Simulation summary

trigonal NbTaTiC3 (P-3m1), 33% unlike-species pairs, P-3m1 ordering
functional: DFT (LDA)
computed energy gap: 0.00 eV

cubic In (Im-3m)
functional: vdW-DF-cx
c44: 8.70 GPa
VRH Poisson's ratio: 0.464
measured: In (I4/mmm): Poisson's ratio 0.45 (polycrystal, ultrasonic pulse-echo)

tetragonal SnAlAg (I4mm)
functional: DFT-PBE
remark: doubtful: it includes the strain energy of another functional's geometry
ΔHf: 0.09 eV/atom

rhombohedral NiCoGe2Si2 (R-3m)
functional: PET-OMat-S (machine-learned potential)
volume: 14.1 Å³ per atom

monoclinic ZrHfGe2O8 (C2/m)
functional: SevenNet-0 (machine-learned potential)
remark: without LO-TO splitting
highest-frequency Γ mode without LO–TO splitting: 721 cm-1

hexagonal ScLuMg6 (P-6m2)
functional: DFT-PBEsol
unit-cell edge length a: 6.469 Å
c lattice constant: 5.095 Å
mass density: 3.289 g/cm3
mean distance to the closest neighbouring atom: 3.157 Å

monoclinic W2Ta2Ge3Si5 (Pm)
functional: PET-OMAD-S (machine-learned potential)
min. optical phonon freq. at Γ (imag. as negative): 111.4 cm-1

tetragonal GaBaLiP2 (I-4m2)
functional: HSE06@PBE
computed energy gap: 1.08 eV

rhombohedral Cd2SSe (R3m), +0.5% biaxial strain parallel to (0001)
functional: SevenNet-0+D3(BJ) (machine-learned potential)
min. optical phonon freq. at Γ (imag. as negative): 37.04 cm-1

monoclinic Ni2PdRuGe4 (Pm), -2.25% biaxial strain parallel to (001)
functional: DFT-PBEsol
unit-cell edge length a: 5.550 Å
lattice parameter b: 3.149 Å
c lattice constant: 6.370 Å
mass density: 9.179 g/cm3
mean distance to the closest neighbouring atom: 2.391 Å
shortest Ni–neighbor distance in the first coordination shell: 2.398 Å

orthorhombic ZrMg2O4 (Imma), uniaxial strain ∥ [010]: +3%
functional: DFT-PBE
remark: doubtful
directional harmonic mean hole mass ⟨1/mh*⟩⁻¹: 1.248 mₑ

tetragonal SnHfSrBaO6 (I-4)
functional: DFT-PBE
remark: doubtful
directional harmonic mean hole mass ⟨1/mh*⟩⁻¹: 1.935 mₑ

orthorhombic LiAgTe (Pnma)
functional: PET-OMat-S (machine-learned potential)
remark: without LO-TO splitting
highest-frequency Γ mode without LO–TO splitting: 311 cm-1

hexagonal Co6YCeB4 (P6/mmm), +3% biaxial strain parallel to (0001)
functional: PET-OMat-S (machine-learned potential)
strain energy: 15.39 meV atom⁻¹
mean in-plane stress (negative in compression): 7.104 GPa

tetragonal InAu2EuLu (P4_2/mnm)
functional: PBE+U
net magnetic moment μ: 1.44 μB/atom

B2 MoW, uniaxial strain ∥ [111]: -4.5%
functional: DFT-PBE
remark: without LO-TO splitting
highest-frequency Γ mode without LO–TO splitting: 215 cm-1

orthorhombic Au3Mg (Cmmm)
functional: DFT-PBE
volume: 17.7 Å³ per atom
measured: Au3Mg (Cmcm): volume 16.92 Å³/atom (diffraction)

rhombohedral Cd2SeTe (R3m), -1.2% biaxial strain parallel to (0001)
functional: DFT-PBEsol
unit-cell edge length a: 4.397 Å
c lattice constant: 22.03 Å
mass density: 5.827 g/cm3
mean distance to the closest neighbouring atom: 2.671 Å
shortest Cd–neighbor distance in the first coordination shell: 2.628 Å
maximum distance from Cd to its first-shell neighbors: 2.805 Å

Nb2SnO6 (P-3m1), at 2 GPa
functional: PET-MAD-S 1.6 (machine-learned potential)
volume: 11.3 Å³ per atom
measured: Nb2SnO6 (C2/c) at ambient pressure: volume 12.87 Å³/atom (diffraction)

vacancy-ordered double perovskite SnRb2Br6 (Fm-3m), +1.5% biaxial strain parallel to (110)
functional: DFT-PBEsol
remark: doubtful
mean high-frequency relative permittivity: 3.559
long-wavelength refractive index n∞ averaged over polarisation directions: 1.887

CrCoS2Br2, 2D sheet, +1% in-plane biaxial strain
functional: DFT-PBE
WF: 5.78 eV

wurtzite CdTe, -1% biaxial strain parallel to (0001)
functional: DFT-PBE
remark: doubtful
static dielectric constant κ: 12.2
measured: unstrained CdTe (zincblende, F-43m): static permittivity 10.2 (300 K)

murashkoite (FeP)
functional: PBE+D2
net magnetic moment μ: 0.00 μB/atom

CuTa2P3F3 (Cm)
functional: r2SCAN+rVV10
ΔHf: -1.19 eV/atom